Calculated properties

We ran HSE on GdSi (space group Pnma) and found that its μ_spin(Gd) is 7.19 Bohr magnetons. We ran BLYP on C15 GdFe2 and found that its μ_spin(Gd) is 7.28 Bohr magnetons and its μ_spin(Fe) is 2.13 Bohr magnetons. When GdAgGe (space group P-62m) is calculated with HSE, the μ_spin(Gd) is 7.11 Bohr magnetons. When Ba2GdInSe5 (space group Cmc2_1) is calculated with r²SCAN+rVV10, the μ_spin(Gd) is 6.98 Bohr magnetons. When C15 GdPt2 is calculated with GGA-PBEsol, the μ_spin(Gd) is 6.94 Bohr magnetons. When GdCd4O(BO3)3 (space group Cm) is calculated with r²SCAN0, the μ_spin(Gd) is 6.88 Bohr magnetons. When cubic gadolinia is calculated with HSEsol, the μ_spin(Gd) is 6.87 Bohr magnetons. We ran PBE+D3 on perovskite gadolinium scandate and found that its μ_spin(Gd) is 6.78 Bohr magnetons. We ran LAK on GdRh2Si2 (space group I4/mmm) and found that its μ_spin(Gd) is 7.12 Bohr magnetons. When BaGd2ZnO5 (space group Pnma) is calculated with GGA-PBE, the μ_spin(Gd) is 6.80 Bohr magnetons. We ran r²SCAN on gadolinium hexaboride (space group Pm-3m) and found that its μ_spin(Gd) is 6.97 Bohr magnetons. As measured, it has an ordered moment of 6.9 μB (for Gd, by neutron diffraction). When Ba2GdInTe5 (space group Cmc21) is calculated with vdW-DF-cx, the μ_spin(Gd) is 6.90 Bohr magnetons. When GdPdBi (space group F-43m) is calculated with r²SCANh, the μ_spin(Gd) is 7.09 Bohr magnetons. When orthorhombic gadolinium aluminate is calculated with AM05, the μ_spin(Gd) is 6.79 Bohr magnetons. As measured, it has an ordered moment of 6.1 μB (for Gd, below 0.83 of the Néel temperature, neutron diffraction). When Gd4GaSbS9 (space group Aea2) is calculated with vdW-DF3-opt2, the μ_spin(Gd) is 6.88 Bohr magnetons. When α-gadolinium metal is calculated with vdW-DF-cx, the μ_spin(Gd) is 7.22 Bohr magnetons. In experiments on it, the ordered moment is 6.44 μB (single crystal, for Gd, local 4f moment by spin density integration, below saturation at unstated measurement temperature, excludes conduction electron polarization, polarized neutron diffraction). When CsGdCdSe3 (space group Cmcm) is calculated with AM05, the μ_spin(Gd) is 6.88 Bohr magnetons. We ran HSE on BaGd2CuO5 (space group Pnma) and found that its μ_spin(Gd) is 6.88 Bohr magnetons and its μ_spin(Cu) is 0.71 Bohr magnetons. When K3GdF6 (space group P2_1/c) is calculated with PBE+D3, the μ_spin(Gd) is 6.78 Bohr magnetons. We ran BEEF-vdW on GdN (space group Fm-3m) and found that its μ_spin(Gd) is 6.89 Bohr magnetons. When GdN (Fm-3m) is measured, the ordered moment is 7 μB (film, 79.4 nm, for Gd, SQUID saturation magnetisation). We ran HSEsol on zircon-type gadolinium vanadate and found that its μ_spin(Gd) is 6.88 Bohr magnetons. We ran r²SCAN0 on Gd2CuO4 (space group I4/mmm) and found that its μ_spin(Gd) is 6.89 Bohr magnetons and its μ_spin(Cu) is 0.71 Bohr magnetons. We ran PBE0 on Gd5Si3 (space group P6_3/mcm) and found that its μ_spin(Gd) is 7.31 Bohr magnetons. We ran r²SCAN on GdPd3 (space group Pm-3m) and found that its μ_spin(Gd) is 7.03 Bohr magnetons.